Calculated properties

| formula | symmetry | case | experimental value | theory | remark | highest optical phonon frequency at Γ [cm^-1] |
|---|---|---|---|---|---|---|
| CuAl | P-6m2, No. 187 | +1% uniaxial strain along [1-100] | - | EAM (force field) | without LO-TO splitting | 305 |
| Sn2PbBaO6 | Amm2, No. 38 | -0.5% biaxial strain in the (001) plane | - | GGA-PBEsol | without LO-TO splitting | 707 |
| BaPbTi2O6 | Pmm2 | - | - | GGA-PBE | without LO-TO splitting | 713 |
| CsAuSe | Cmcm | - | - | GGA-PBE | without LO-TO splitting | 225 |
| ordered In0.25Ga0.25Al0.5N | P-4m2, No. 115 | - | - | GGA-PBE | without LO-TO splitting | 740 |
| CuAgSc2 | P4mm, No. 99 | - | - | PET-MAD-S 1.6 (machine-learned potential) | without LO-TO splitting | 221 |
| Ni2CoIn3 | Cmmm | - | - | PET-OMat-S (machine-learned potential) | without LO-TO splitting | 244 |
| ordered MoS0.5Se1.5 | - | sheet, +1.5% biaxial strain in its plane | - | CHGNet 0.3.0 (machine-learned potential) | without LO-TO splitting | 342 |
| B2 RuV | Pm-3m, No. 221 | - | - | PET-OMat-S (machine-learned potential) | without LO-TO splitting | 95 |
| CdI2-type tin(IV) selenide | - | +1.5% uniaxial strain along [11-20] | - | PBE+D3(BJ) | without LO-TO splitting | 237 |
| gallium-I | - | +2% uniaxial strain along [010], other dimensions held | unstrained Ga (Cmce): highest zone-centre phonon = 246 cm⁻¹ (Raman scattering) | LDA | without LO-TO splitting | 238 |
| Zr2MgO5 | Cmcm, No. 63 | - | - | SevenNet-0+D3(BJ) (machine-learned potential) | without LO-TO splitting | 690 |
| AlCuPt6 | P4/mmm, No. 123 | - | - | EAM (force field) | without LO-TO splitting | 277 |
| InN (indium(III) nitride) | - | - | InN (F-43m): highest zone-centre phonon = 457 cm⁻¹ (film, Raman scattering) | GGA-PBE | without LO-TO splitting | 538 |
| MoOS | F-43m, No. 216 | - | - | GGA-PBE | without LO-TO splitting | 385 |
| MnTiSr2O6 | P4/mmm, No. 123 | - | - | MACE-MPA-0 (machine-learned potential) | without LO-TO splitting | 659 |